Calculated properties

1. MnRu6Si5 (Cmmm): r²SCAN volume 12.5 Å3/atom
2. LiTl$_{2}$MnCl$_{5}$ (Cmc2$_{1}$): r2SCAN+U+rVV10 E_above_hull 26 meV/atom, mass density 4.72 g/cm3, E$_{form}$ (SOC) -1.474 eV atom⁻¹
3. Zr$_{5}$NiRu$_{4}$ (P4/mmm): r²SCAN DOS(E$_{F}$) 0.31 per eV per atom
4. ordered Cs$_{0.5}$Rb$_{1.5}$CdPb (Pm): r²SCAN mean net atomic charge of Cs from Bader analysis 0.64 e, mean net atomic charge of Rb from Bader analysis 0.70 e, mean net atomic charge of Cd from Bader analysis -0.27 e, mean net atomic charge of Pb from Bader analysis -1.10 e
5. Zr$_{2}$Nb$_{4}$C$_{3}$As$_{3}$ (C2/c): r²SCAN average Bader volume of Zr 12.3 Å3, average Bader volume of Nb 12.9 Å3, average Bader volume of C 13.0 Å3, average Bader volume of As 21.5 Å3
6. YRh$_{2}$In (P4/mmm): r²SCAN mean net atomic charge of Y from Bader analysis 1.64 e, mean net atomic charge of Rh from Bader analysis -0.98 e, mean net atomic charge of In from Bader analysis 0.32 e
7. ordered YGa$_{1.5}$Al$_{0.5}$ (Fmmm): r²SCAN real part of the dielectric function at 633 nm 5.6, imaginary part of the dielectric function at 633 nm 17
8. AgAu$_{2}$ (Cmcm): r²SCAN avg. Im ε$_{inter}$ for λ from 800 to 2500 nm 17
9. Zr$_{3}$TaRu$_{4}$ (R$\bar{3}$m): r²SCAN mean net atomic charge of Zr from Bader analysis 1.56 e, mean net atomic charge of Ta from Bader analysis 1.10 e, mean net atomic charge of Ru from Bader analysis -1.44 e
10. MgAu$_{6}$Sn (P4/mmm): r²SCAN number of electrons in occupied 5d states per Au atom 9.8, centre of gravity of the occupied Au 5d states with respect to the Fermi energy -4.65 eV, number of electrons in occupied 5s states per Sn atom 1.7, centre of gravity of the occupied Sn 5s states with respect to the Fermi energy -7.29 eV, number of electrons in occupied 5p states per Sn atom 2.9, centre of gravity of the occupied Sn 5p states with respect to the Fermi energy -3.99 eV
11. Te (tellurium) (R$\bar{3}$): r2SCAN+rVV10 Pugh's ratio B/G 1.45, longitudinal elastic wave velocity (v$_{l}$) 2.57 km/s, shear sound velocity 1.54 km/s, average sound velocity 1.71 km/s, T$_{Debye}$ 156 K, minimum lattice thermal conductivity 0.30 W/mK [measured: Te (P3121): Debye temperature = 153 K (low-temperature value); Te (P3221): transverse speed of sound = 1.41 km/s (polycrystal, 98% dense, ultrasonic pulse-echo); Te (hexagonal, P3121): longitudinal speed of sound = 2610 m/s (293 K)]
12. TlInS$_{2}$ (thallium indium disulfide) (R$\bar{3}$m): r²SCAN conduction-band density-of-states effective mass 0.60 m₀, electron effective density of states (Nc) at 300 K 1.2e+19 cm^-3, energy of the next conduction band above the lowest one 1.33 eV, effective hole mass 0.39 m₀, hole DOS effective mass 0.95 m₀, effective density of states in the valence band at 300 K 2.3e+19 cm^-3